DFT results

hexagonal In2GaFeTe6 (space group P-6m2) was studied in MACE-MPA-0 (machine-learned potential), where its volume equals 31.2 Å³/atom. tetragonal ZrSi4GeN8 (space group I-4) (+0.8% (001) biaxial strain) was studied in MACE-MPA-0 (machine-learned potential), where its volume equals 11.1 Å³/atom. Within MACE-MPA-0 (machine-learned potential), delafossite AgTaN2 (space group R-3m) (-1% biaxial strain in the (0001) plane) is found to have a volume of 13.6 Å³/atom. Within GGA-PBEsol, Li2VSe2 (space group P-4m2) is found to have a volume of 20.5 Å³/atom. Y3Ti3Al2C2 (space group P4mm) was studied in PET-OMat-S (machine-learned potential), where its volume equals 18.8 Å³/atom. Within PBE+D3(BJ), orthorhombic LaSbN2I2 (space group Pmm2) (at p = 2 GPa) is found to have a volume of 25.2 Å³/atom. Within PBE+D3(BJ), monoclinic ordered W0.5Mo0.5O2 (space group Cm) (at p = 4 GPa) is found to have a volume of 10.9 Å³/atom. Within GGA-PBEsol, MnFe2Ni3 (space group C2/m) (-0.5% biaxial strain in the (100) plane) is found to have a volume of 10.8 Å³/atom. monoclinic ordered Ba0.5Ca0.5Al3.5Ga0.5 (space group P2) was studied in GGA-PBE, where its volume equals 22.6 Å³/atom. orthorhombic BVO (space group Cmmm) was studied in vdW-DF-cx, where its volume equals 13.0 Å³/atom. Experiment gives BiVO4 (Pbcn) a volume of 13.46 Å³/atom (diffraction). Sn2CGe (space group R3m) (+1% uniaxial strain along [1-100]) was studied in GGA-PBEsol, where its volume equals 21.9 Å³/atom. cubic Cs2AgGaF6 (space group Fm-3m) was studied in PET-OMAD-S (machine-learned potential), where its volume equals 16.7 Å³/atom. Within PBE+D3(BJ), 3R-gallium selenide is found to have a volume of 24.5 Å³/atom. In the lab, GaSe (P63/mmc) shows a volume of 24.24 Å³/atom (diffraction). Within LDA, A15 V3Ge (space group Pm-3n) (-1.5% biaxial strain in the (001) plane) is found to have a volume of 12.6 Å³/atom. When unstrained V3Ge (Pm-3n) is measured, the volume is 13.48 Å³/atom (diffraction). Within rev-vdW-DF2, trigonal GaInBN3 (space group P3m1) is found to have a volume of 12.2 Å³/atom. Within MACE-MPA-0+D3(BJ) (machine-learned potential), tetragonal ordered CuIn0.5Ga0.5S2 (space group I-4) (-0.5% (001) biaxial strain) is found to have a volume of 19.7 Å³/atom. 4H-silicon carbide (space group P63mc) (initial space group P63mc, form 2) was studied in PET-MAD-S 1.6 (machine-learned potential), where its volume equals 10.4 Å³/atom. Experiment gives SiC (R3m) a volume of 10.36 Å³/atom (diffraction). Within CHGNet 0.3.0+D3(BJ) (machine-learned potential), β-GaAlO3 is found to have a volume of 10.2 Å³/atom. cotunnite-type magnesium hydride was studied in GGA-PBE, where its volume equals 8.3 Å³/atom. In experiments on MgH2 (P42/mnm), the volume is 10.27 Å³/atom (diffraction). trigonal SiSbI (space group P3m1) was studied in rev-vdW-DF2, where its volume equals 28.8 Å³/atom. Within PET-OMat-S (machine-learned potential), orthorhombic Nb2CuAl (space group Pmmm) (+0.5% (001) biaxial strain) is found to have a volume of 16.1 Å³/atom. Cs2Pb2Cl3Br3 (space group Pmmm) (+2.4% uniaxial strain along [010]) was studied in GGA-PBEsol, where its volume equals 38.6 Å³/atom. Within LDA, WReS4 (space group P21/m) (at 1 GPa) is found to have a volume of 16.7 Å³/atom. rhombohedral ordered Cd0.5Hg0.5S (space group R3m) was studied in SevenNet-l3i5 (machine-learned potential), where its volume equals 26.7 Å³/atom. monoclinic LiScV2O7 (space group C2) was studied in PBE+U, where its volume equals 13.5 Å³/atom. Within GGA-PBEsol, trigonal PdNi6Cu2Sn3 (space group P-3m1) is found to have a volume of 13.1 Å³/atom. orthorhombic ordered Zr0.75Ti0.25O2 (space group Pmm2) was studied in MACE-MPA-0 (machine-learned potential), where its volume equals 11.5 Å³/atom. Within GGA-PBEsol, BaCl2 (space group Pnma) (-3.6% biaxial strain in the (001) plane) is found to have a volume of 27.1 Å³/atom. Experiment gives unstrained BaCl2 (Pnma) a volume of 29.24 Å³/atom (diffraction). Within PET-OMat-S (machine-learned potential), monoclinic ordered RbAuI2.5Cl0.5 (space group Cm) (-1% (100) biaxial strain) is found to have a volume of 42.2 Å³/atom. Within LDA+U, sulvanite-type Cu3TaSe4 (space group P-43m) is found to have a volume of 21.2 Å³/atom. Within LDA, orthorhombic TiMo (space group Cmmm) (at p = 12 GPa) is found to have a volume of 14.3 Å³/atom. β-zinc pyrovanadate ([100] axis strained uniaxially by -3.6%) was studied in GGA-PBEsol, where its volume equals 11.9 Å³/atom. In experiments on unstrained Zn2V2O7 (C2/m), the volume is 12.71 Å³/atom (diffraction).